{"compound": "ordered In0.75Ga0.25Lu", "space_group": "P4/mmm", "method": "r²SCAN", "formation energy per atom [eV atom⁻¹]": -0.53}
{"compound": "C4H4FN3O", "space_group": "P21/c", "system": "external pressure of 4 GPa", "method": "HSE06+D3", "lattice parameter a [angstrom]": 3.543, "b-axis lattice constant [angstrom]": 9.240, "unit cell dimension c [angstrom]": 13.14, "mass per unit volume [g/cm^3]": 2.052, "nearest-neighbor distance averaged over all atoms [angstrom]": 1.164, "shortest C–neighbor distance in the first coordination shell [angstrom]": 1.076, "expt.": "C4H4FN3O (P21/c): a = 4.063 Å (single crystal, 150 K, single-crystal X-ray diffraction, on the paper's own axes)"}
{"compound": "AcBiK2Te4", "space_group": "P2/m", "method": "PET-MAD-S 1.6 (machine-learned potential)", "formation energy per atom [eV atom⁻¹]": -1.19}
{"compound": "GeSi2W2Zr", "space_group": "Amm2", "method": "HSE", "formation energy per atom [eV atom⁻¹]": 0.07}
{"compound": "CoGe3Ni3Zr2", "space_group": "Amm2", "system": "ε_biax = +2% in the (001) plane", "method": "AM05", "N(E) within ~0.2 eV of EF [states/eV per atom]": 0.756}
{"compound": "Sn4SSe3", "space_group": "C2/m", "system": "-1.6% uniaxial strain along [001]", "method": "DFT-LDA", "energy difference ΔE with respect to the unstrained lattice [meV per atom]": 1.257, "uniaxial normal stress (compression negative) [GPa]": -0.980}
{"compound": "stannite CdCu2GeSe4", "space_group": "I-42m", "system": "ε_biax = -2% in the (001) plane", "method": "r²SCAN", "lattice parameter a [angstrom]": 5.661, "unit cell dimension c [angstrom]": 11.38, "mass per unit volume [g/cm^3]": 5.719, "nearest-neighbor distance averaged over all atoms [angstrom]": 2.430, "shortest Ge–neighbor distance in the first coordination shell [angstrom]": 2.401, "longest Ge–X distance (X = first-shell neighbor) [angstrom]": 2.401, "expt.": "unstrained CdCu2GeSe4 (α, stannite type, I-42m): a = 5.748, c = 11.053 Å, density = 5.45 g/cm³"}
{"compound": "GaHSiSr", "space_group": "P3m1", "system": "ε_biax = -2.4% in the (10-10) plane", "method": "r²SCAN", "average electron effective mass [m₀]": 0.28}
{"compound": "Br7KMn2", "space_group": "Cmmm", "method": "r²SCAN", "remark": "not the ground state", "mean atomic volume [Å^3/atom]": 31.9}
{"compound": "C2H9N4O4P", "space_group": "Cc", "system": "external pressure of 2 GPa", "method": "r2SCAN+D4", "remark": "doubtful", "average electron effective mass [m₀]": 3.75}
{"compound": "BiCoTi", "space_group": "F-43m", "method": "GGA-PBEsol", "lowest optical phonon frequency at Γ (imaginary shown as negative) [1/cm]": 206.9, "average ε∞": 22.16, "direction-averaged n(0)": 4.708, "linear birefringence (e-ray index minus o-ray index)": 0.000}
{"compound": "InAl2GaSb3As", "space_group": "Pm", "method": "r²SCAN", "lattice parameter a [angstrom]": 7.128, "b-axis lattice constant [angstrom]": 4.336, "unit cell dimension c [angstrom]": 7.514, "mass per unit volume [g/cm^3]": 4.853, "nearest-neighbor distance averaged over all atoms [angstrom]": 2.604, "conventional unit-cell parameter β [degrees]": 90.13}